Simulation summary

| formula | space group | functional | cell volume per atom [A^3/atom] | expt. |
|---|---|---|---|---|
| triclinic GdNa3F7 | P1, #1 | r2SCAN | 14.0 | - |
| Sr4Cr3O10 | Cmce | r2SCAN+U | 11.9 | - |
| orthorhombic La4SbAs2 | Cmcm, #63 | r2SCAN+rVV10 | 32.4 | - |
| monoclinic Cs6Br5 | C2/m, #12 | r2SCAN+rVV10 | 51.7 | - |
| monoclinic K8Br4Cl3 | C2/m, #12 | r2SCAN+rVV10 | 35.3 | - |
| tetragonal In2AgBa5 | I4/mcm, #140 | r2SCAN | 44.9 | - |
| rhombohedral PtV3C | R-3m, #166 | r2SCAN | 12.4 | - |
| orthorhombic Ca4SiN | Cmcm, #63 | r2SCAN+rVV10 | 24.9 | - |
| tetragonal NpNBr | P4/nmm, #129 | r2SCAN+rVV10 | 20.0 | - |
| honeycomb IrLi2O3 | - | r2SCAN+D3 | 8.7 | - |
| MnAsF2 | P21/m | r2SCAN+U+rVV10 | 18.1 | - |
| trigonal CoFeSi | P-3m1, #164 | r2SCAN | 10.7 | - |
| Rh2TiSn | I4/mmm | MS2 | 15.3 | - |
| orthorhombic Ir2La4Sb | Cmcm, #63 | r2SCAN | 30.6 | - |
| monoclinic Cs5N2I4 | P2/m, #10 | r2SCAN+rVV10 | 43.2 | - |
| CeGeOS2 | P21/m | r2SCAN | 18.4 | - |
| monoclinic C4N4S4Cl2PF6 | C2/c, #15 | r2SCAN+rVV10 | 16.2 | volume = 17.21 Å³/atom (293 K, diffraction) |
| Li3Bi3NpS8 | R-3m | r2SCAN | 23.1 | - |
| monoclinic IrBa6Se2I3 | C2/m, #12 | r2SCAN+rVV10 | 39.7 | - |
| orthorhombic Np2NaK2O7 | Cmc2_1, #36 | r2SCAN | 16.5 | - |
| trigonal AgTlSe2 | P-31m, #162 | LAK | 31.9 | volume = 28.01 Å³/atom (diffraction) |
| monoclinic BiPtY4 | P2_1/m, #11 | r2SCAN | 28.4 | - |
| Y3InSe | Pnma | r2SCAN+rVV10 | 27.2 | - |
| tetragonal TaTi2O6 | P4_2nm, #102 | r2SCAN+U | 11.1 | - |